Simulation summary

AlGa$_{2}$As$_{3}$ (space group Cm)
functional: DFT-PBEsol
unit cell dimension a: 6.964 Å
unit cell dimension b: 12.07 Å
lattice parameter c: 4.028 Å

MoTiS$_{4}$ (space group P-6m2), phosphorus incorporated on the sulfur sublattice (next to 3 Mo), 1 of 16 replaced
functional: rev-vdW-DF2
density of states N(E) averaged over approximately E$_{F}$ ± 0.4 eV: 0.362 states/eV per atom

ZnGeBr6 (space group R3), sheet, 3 layers
functional: HSE06@PBE
remark: doubtful
CBM depth below vacuum: 5.37 eV

(110) rock-salt LiCl surface, 10.7 Å thick layer
functional: DFT-PBE
surface energy γ: 0.29 J/m²

Ta$_{2}$Hf$_{3}$C$_{5}$ (space group Immm), boron incorporated on the carbon sublattice (next to 2 Hf and 4 Ta), B doping level: 20%
functional: DFT-PBEsol
density of states N(E) averaged over approximately E$_{F}$ ± 0.4 eV: 0.226 states/eV per atom

(010) TiGeSi surface (space group P2$_{1}$/c), 4.9 Å thick layer
functional: DFT-r2SCAN
WF: 3.94 eV

delta-TiN
functional: DFT-PBE
remark: doubtful: it includes the strain energy of another functional's geometry
E$_{form}$: -1.72 eV per atom
measured: formation enthalpy -338 kJ/mol (cubic, 298 K)

FeTeSe (space group Pmn21), neutral Fe vacancy, 24-atom cell
functional: MS2
remark: doubtful: the moment doesn't fit the electron count, so bands are partly filled on this k-mesh
total spin moment per cell: 1.846 μB
max. atomic spin moment m$_{s}$: 0.473 μB

(010) Pb$_{3}$SSe$_{2}$ surface (space group Immm), 12.1 Å thick layer
functional: DFT-r2SCAN
surface energy γ: 0.19 J/m²

(100) Al$_{2}$GaP$_{3}$ surface (space group I-4m2), 5.8 Å thick layer
functional: DFT (LDA)
ionization energy: 5.60 eV

Bi$_{2}$In$_{2}$Ni$_{3}$ (space group C2/m)
functional: DFT-PBE
density of states N(E) averaged over approximately E$_{F}$ ± 0.2 eV: 0.524 states/eV per atom
Voigt–Reuss–Hill shear modulus: 26.57 GPa
E$_{Hill}$: 70.16 GPa

In3Ga2As3Sb2 (space group R3m), (11-20) surface, 4.4 Å film
functional: SCAN
CBM depth below vacuum: 3.79 eV

PbMgC$_{2}$N$_{4}$ (space group C2/m), neutral magnesium vacancy defect, 32-atom supercell, elemental reference states
functional: DFT-r2SCAN
remark: doubtful: it includes the strain energy of another functional's geometry
E$_{f}$: 6.01 eV

(110) thortveitite-type Mg$_{2}$P$_{2}$O$_{7}$ surface, 10.0 Å thick layer
functional: DFT-PBEsol
ionization energy: 7.39 eV

Al$_{4}$ZnNi (space group I422)
functional: r2SCAN+rVV10
remark: doubtful: it includes the strain energy of another functional's geometry
E$_{form}$: -0.21 eV per atom

MgBi2O6 (space group P42/mnm), (100) surface, 4.9 Å film
functional: DFT-r2SCAN
ionization energy: 8.13 eV

Pt$_{2}$KSe$_{3}$ (space group R-3m), neutral potassium vacancy defect, simulation box of 24 atoms
functional: WC
remark: doubtful
total spin moment per cell: 0.000 μB
max. atomic spin moment m$_{s}$: 0.000 μB

Hf3ZrS8 (space group P-3m1), neutral H interstitial, 36-atom cell
functional: rVV10
remark: doubtful
calculated largest gap near E$_{F}$: 0.782 eV

ZnMg$_{2}$O$_{3}$ (space group P2/m), indium incorporated on the zinc sublattice, In doping level: 25%
functional: revPBE
calculated largest gap near E$_{F}$: 2.330 eV
calculated HOMO-LUMO gap: 0.000 eV

In$_{2}$Ni$_{4}$Zr$_{2}$CdMg (space group Amm2)
functional: DFT-PBEsol
density of states N(E) averaged over approximately E$_{F}$ ± 0.4 eV: 0.602 states/eV per atom

(010) W$_{3}$Ge$_{2}$Si$_{4}$ surface (space group C2/m), 6.9 Å thick layer
functional: DFT-r2SCAN
density of states N(E) averaged over approximately E$_{F}$ ± 0.2 eV: 0.615 states/eV per atom

Ge$_{2}$N$_{2}$O (space group Cc)
functional: DFT-PBEsol
closest atom–atom distance: 1.781 Å

AlGa$_{2}$InO$_{6}$ (space group Cm), neutral gallium vacancy defect (6-fold site), simulation box of 30 atoms
functional: DFT-PBEsol
calculated largest gap near E$_{F}$: 1.590 eV
calculated HOMO-LUMO gap: 0.031 eV

Ga$_{2}$Al$_{3}$P$_{5}$ (space group I-4m2)
functional: PET-OMAD-S (machine-learned potential)
ω$_{max}$(Γ) of the simulation cell: 468.8 1/cm

GeSiO4 (space group C2221)
functional: DFT-PBE
unit cell dimension a: 7.181 Å
unit cell dimension b: 7.190 Å
lattice parameter c: 7.114 Å

AlFeF$_{5}$ (space group Immm)
functional: DFT-HSE06
calculated bandgap: 4.65 eV

Al$_{6}$NiPt$_{3}$ (space group P3m1), palladium incorporated on the platinum sublattice (site 2 of 3), 1 of 9 replaced
functional: r2SCAN+SOC
remark: doubtful: it includes the strain energy of another functional's geometry
energy of substitution: 0.63 eV

rhombohedral WS$_{2}$, nanosheet, N = 3 layers
functional: HSE06@PBE
remark: doubtful
ionization energy: 5.41 eV
measured: WS2 (R3m): ionisation energy 5.74 eV (film, 1 layer)

(11-20) Zn$_{5}$SSe$_{2}$Te$_{2}$ surface (space group R3m), 8.3 Å thick layer
functional: DFT (LDA)
CBM depth below vacuum: 3.95 eV

(010) NbTiSi$_{4}$ surface (space group Amm2), 3.5 Å thick layer
functional: DFT-r2SCAN
surface energy γ: 2.12 J/m²

ReWO$_{6}$ (space group P4/mmm)
functional: DFT-PBE
unit cell dimension a: 3.814 Å
lattice parameter c: 7.631 Å

VScSi$_{4}$ (space group F222)
functional: DFT-r2SCAN
remark: doubtful: it includes the strain energy of another functional's geometry
E$_{form}$: -0.32 eV per atom